When the sodium holmium sulfide NaHoS2 in R-3m, No. 166 is calculated with DFT (r2SCAN) (remark: not the ground state), the net spin moment is 1.0 μB/atom. We ran DFT (PBEsol) on monoclinic disilver carbonate (uniaxial strain ∥ [100]: -1.5%) and found that its volume per atom is 12 Å³/atom. In the lab, unstrained Ag2CO3 (P21/m) shows a volume of 12.57 Å³/atom (diffraction). When CuAu-ordered copper indium disulfide is calculated with DFT (PBEsol), the volume per atom is 21 Å³/atom. As measured, CuInS2 (I-42d) has a volume of 21.22 Å³/atom (diffraction). When the vanadium chromium germanide V3Cr3Ge2 in R32, No. 155 (+1.6% biaxial (0001) strain at constant perpendicular cell length) is calculated with PET-OMat-S (machine-learned potential), the elastic strain energy is 9.118 meV/atom and the mean in-plane normal stress in the tension-positive convention is 6.921 GPa. We ran PET-MAD-S 1.6 (machine-learned potential) on Zr6Ge2N in P-31m, No. 162 ((11-20)-plane biaxial strain: -2%) and found that its elastic strain energy is 11.18 meV/atom and its mean in-plane normal stress in the tension-positive convention is -4.340 GPa. When intermetallic MnPd2Li in Fm-3m, No. 225 is calculated with PBEsol+DMFT, the largest long-lived d-shell local moment in the paramagnetic state is 4.004 Bohr magnetons and the max. instantaneous d moment is 4.083 Bohr magnetons. We ran DFT (r2SCAN) on In5GaTe8 in I-4 (at 2 GPa) and found that its cell parameter a is 9.945 Å, its unit-cell parameter c is 8.820 Å, its volumetric mass density is 6.338 g cm⁻³, its average nearest-neighbor distance is 2.815 Å, its smallest first-neighbour distance of tellurium is 2.696 Å and its longest Te–X distance (X = first-shell neighbor) is 3.180 Å. We ran hybrid DFT (HSE06) on the zirconium molybdenum carbide Zr3MoC4 in I4/mmm, No. 139 and found that its volume per atom is 12 Å³/atom.